Simulation summary

ScBi2FeO6 in R3, +2.25% biaxial strain in the (0001) plane
functional: HSE06 hybrid DFT
remark: not the ground state
highest spin moment of any atom: 3.995 μ_B

monoclinic Ga6AlAs6Sb in Cm, (001)-plane biaxial strain: -0.8%
functional: DFT (PBEsol)
conduction-band effective mass: 0.03 m_0

Ge2Bi2Te5 in Cm, -1.6% biaxial strain in the (001) plane
functional: DFT (PBEsol)
unit cell dimension a: 13.33 Å
b lattice parameter: 6.000 Å
cell parameter along the c axis: 9.482 Å
ρ: 7.246 g/cc
average nearest-neighbor distance: 2.861 Å
minimum first-shell distance around Ge: 2.739 Å
observed: unstrained Ge2Bi2Te5 (trigonal, P-3m1): density = 7.17 g/cm³ (293 K, calculated from lattice parameters)

YSc2Ga2N5 in R-3m
functional: DFT (PBEsol)
elastic Debye temperature θD: 587.0 K

hexagonal NaNbSe2 in P63/mmc, (0001)-plane biaxial strain: -2.4%
functional: r2SCAN meta-GGA
conduction-band effective mass: 0.48 m_0

hcp Ru in P63/mmc
functional: DFT (PBEsol)
lowest zone-center optical phonon frequency (negative if imaginary): 202.6 cm^-1

tetragonal Mg4ZnO5 in I4/m
functional: r2SCAN meta-GGA
conduction-band effective mass: 0.35 m_0

WSSe, atomically thin sheet
functional: DFT-LDA
remark: without LO-TO splitting
maximum zone-center phonon frequency (no LO-TO splitting): 421 cm^-1

trigonal CdHgTe2 in P3m1
functional: DFT (PBE)
unit cell dimension a: 4.691 Å
cell parameter along the c axis: 7.687 Å
ρ: 6.441 g/cc
average nearest-neighbor distance: 2.874 Å

trigonal RhNiCu in P3m1
functional: DFT (PBE)
V/N: 12.6 Å^3/atom

GdNi3Al9 in R32
functional: PBE+U
unit cell dimension a: 7.299 Å
cell parameter along the c axis: 27.51 Å
observed: a = 7.301, c = 27.478 Å (diffraction)

tetragonal Sr2NbTiO6 in P4/mmm, (001)-plane biaxial strain: +1.5%
functional: DFT (PBE)
N(E) within ~0.2 eV of EF: 0.206 states/eV per atom

cubic ZrCo2Sn in Fm-3m, lattice parameters set to TiCo2Sn values
functional: r2SCAN meta-GGA
theoretical energy gap: 0.00 eV

monoclinic NiWO4, (001)-plane biaxial strain: +0.75%
functional: mBJ
net spin moment: 0.33 μB per atom

trigonal HgZn2SeTe2 in P3m1
functional: DFT (PBEsol)
V/N: 28.2 Å^3/atom

tetragonal CaFCl in P4/nmm, +1.5% equibiaxial strain in (001), other strain components zero
functional: DFT (PBE)
remark: doubtful
hole effective mass (harmonic mean over directions): 1.925 m_0

TaWS2Te2 in Cm, +1% uniaxial strain along [010]
functional: r²SCAN+D3(BJ)
maximum first-shell bond length around tungsten: 2.736 Å
⟨ε⊥⟩: -0.184 %

monoclinic MnPS3 in C2/m, +2.25% strain along [010], no Poisson relaxation
functional: DFT-LDA
highest spin moment of any atom: 4.355 μ_B
observed: unstrained MnPS3 (monoclinic layered, antiferromagnetic, C2/m): ordered moment = 4.43 μB (for Mn, neutron powder diffraction)

rhombohedral In2GaAlO6 in R3
functional: HSE06@PBE
theoretical energy gap: 3.76 eV

triclinic AgInSTe in P1
functional: DFT (PBE)
V/N: 29.8 Å^3/atom

zinc blende CdTe in F-43m, (110)-plane biaxial strain: -0.5%
functional: TPSS
V/N: 35.9 Å^3/atom
observed: unstrained CdTe (F-43m): volume = 34.01 Å³/atom (diffraction)

face-centered cubic Au
functional: DFT-LDA
V/N: 16.8 Å^3/atom
observed: volume = 16.88 Å³/atom (293 K, diffraction)

orthorhombic La3CeO4 in Amm2, under 15 GPa
functional: DFT (PBE)
unit cell dimension a: 3.790 Å
b lattice parameter: 7.572 Å
cell parameter along the c axis: 10.80 Å
ρ: 6.653 g/cc
average nearest-neighbor distance: 2.283 Å

tetragonal CaRuO2S in P4/mmm
functional: DFT (PBE)
N(E) within ~0.2 eV of EF: 0.558 states/eV per atom
spin polarisation in the vicinity of the Fermi level: 17.62 %